DFT results

Compound; Space group; System; Theory; Computed direct gap Eg,dir [eV]; experiment
Li5NCl2; R-3m; -1.5% uniaxial strain along [1-100]; r²SCAN+D3(BJ)-ATM; 2.780; -
S2Zr; #225; -; DFT-HSE06; 0.656; -
CuS2Sc; #156; -2.4% uniaxial strain along [0001], other dimensions held; RPBE; 1.551; unstrained CuS2Sc (P3m1): smallest direct gap 2.3 eV (optical absorption)
SeTeW; -; two-dimensional structure; DFT-HSE06; 1.849; -
AgLaO2; #166; -; B3LYP; 4.803; -
Cd2S3Zn; #119; -; WC; 1.063; -
ordered MoSe0.5Te1.5; #156; -1.2% biaxial strain in the (0001) plane; GW (G0W0@PBEsol); 1.231; -
ordered In0.5Ga0.5S; -; two-dimensional structure, -1% biaxial strain in its plane; DFT-HSE06; 3.436; -